DFT results

We ran r2SCAN on GdY3Ir6Ga2 in No. 160 and found that its formation energy is -0.89 eV/atom.
When La2PtSi2Ge in Pmm2 is calculated with r2SCAN, the volume is 22.5 Å³/atom.
We ran r2SCAN on MnNi7 in Fm-3m and found that its volume is 10.8 Å³/atom.
We ran r2SCAN on Sc3GaSe4Te2 in No. 5 and found that its hole mass (harmonic mean over directions) is 0.212 m_e.
We ran GLLB-SC on Cd4HgS3Se2 in Imm2 and found that its calculated band gap is 1.29 eV.
We ran PBEsol on TaNbAgNi in P4mm (remark: without LO-TO splitting) and found that its highest zone-center phonon frequency is 212 cm-1.
When TaZrMn4 in No. 216 (same cell size and shape as HfZrMn4) is calculated with PBEsol, the density of states within about 0.2 eV of the Fermi level is 1.245 states/eV per atom, the spin polarisation near the Fermi level is 26.54 % and the largest spin moment on one atom is 0.884 μB.
We ran r2SCAN on wurtz-stannite Cu2CdSiSe4 (+1% uniaxial strain parallel to [010]) and found that its energy relative to the unstrained cell is 0.472 meV/atom and its uniaxial stress, positive in tension is 0.677 GPa.
We ran r2SCAN0+SOC on In3AlSbP3 in No. 25 and found that its calculated band gap is 2.07 eV.
We ran PBEsol on La2AuSi in No. 47 and found that its density of states within about 0.2 eV of the Fermi level is 0.717 states/eV per atom, its mean Fermi velocity is 3.595 10⁵ m/s, its shear modulus (Hill average) is 21.32 GPa, its Young's modulus (Hill average) is 58.11 GPa, its Drude plasma energy (mean over directions) is 3.986 eV and its resistivity times mean free path, ρλ (mean over directions) is 16.68 10⁻¹⁶ Ω m².
When VRuAgZn in No. 216 (same cell size and shape as VRuRhZn) is calculated with HSEsol, the net magnetic moment is 0.48 μB/atom.
We ran r2SCAN on CaFe2O4-type strontium indium oxide (ε_biax = -1% in the (010) plane) and found that its energy relative to the unstrained cell is 2.139 meV/atom and its mean in-plane stress, positive in tension is -2.672 GPa.
We ran SevenNet-l3i5 (machine-learned potential) on SrRuO4F in C2/m (remark: without LO-TO splitting) and found that its highest zone-center phonon frequency is 870 cm-1.
We ran LDA on Nb2Pt3 in Immm and found that its formation energy is -0.71 eV/atom.
When Sc2ZrPdPt2 in No. 15 (ε_biax = +1% in the (001) plane) is calculated with HSE06, the volume is 18.9 Å³/atom.
When Al4N3Sb in No. 25 (same cell size and shape as Al4N3As) is calculated with r2SCAN (remark: without LO-TO splitting), the highest zone-center phonon frequency is 722 cm-1.
We ran r2SCAN on CdScAsSe in No. 160 and found that its volume is 28.5 Å³/atom.
When BaZn2GeGa in No. 107 is calculated with HSE06, the lowest optical phonon at the zone centre (negative if imaginary) is 69.98 cm⁻¹.
We ran HSE12s on AuSnAs in P3m1 and found that its bulk modulus is 83 GPa.
We ran PBEsol on InAsS3Se in No. 1 and found that its static dielectric constant is 12.3.
When zinc-blende LiI in F-43m is calculated with HSE06, the volume is 32.8 Å³/atom. Measurements on LiI (Fm-3m) find a volume of 27.00 Å³/atom (diffraction).
We ran PBEsol on HfNb3PtIn in No. 1 and found that its formation energy is -0.27 eV/atom.
When LiNi2P2 in No. 139 (ε_biax = +3% in the (001) plane) is calculated with SG4 (remark: without LO-TO splitting), the highest zone-center phonon frequency is 485 cm-1.
When Pd4Au in No. 71 ((010) biaxial strain, ε_∥ = +1.5%, ε_⊥ = 0) is calculated with EAM (force field), the lowest optical phonon at the zone centre (negative if imaginary) is 54.82 cm⁻¹.
We ran rev-vdW-DF2 on CdAl2Te4 in No. 97 and found that its lowest optical phonon at the zone centre (negative if imaginary) is -65.30 cm⁻¹.
We ran HSE06 on Ga2AlBN4 in No. 160 and found that its formation energy is -0.69 eV/atom.
When nickel diselenide in No. 164 is calculated with HSE06+D3(BJ), the calculated band gap is 0.00 eV.
When Mg2CdZn3Te6 in No. 156 (ε_biax = +1.6% in the (0001) plane) is calculated with ωB97X, the calculated smallest direct gap is 6.034 eV.
We ran BEEF-vdW on CdI2-type SiS2 in P-3m1 (+1% uniaxial strain along [11-20], other dimensions held) (remark: without LO-TO splitting) and found that its highest zone-center phonon frequency is 558 cm-1. In experiments on unstrained SiS2 (bulk chain structure of edge-sharing tetrahedra, Ibam), the highest zone-centre phonon is 630 cm⁻¹ (Raman).
When rock-salt yttrium(III) nitride in No. 225 (-3% uniaxial strain parallel to [001]) is calculated with TM, the volume is 14.3 Å³/atom. When unstrained YN (Fm-3m) is measured, the volume is 14.65 Å³/atom (diffraction).
When Rb2CsKAg4S4 in No. 12 (ε_biax = +2% in the (100) plane) is calculated with r2SCAN, the energy relative to the unstrained cell is 6.774 meV/atom and the mean in-plane stress, positive in tension is 1.911 GPa.
We ran r2SCAN on cesium hexafluoroiodate(V) in No. 166 (remark: without LO-TO splitting) and found that its highest zone-center phonon frequency is 568 cm-1.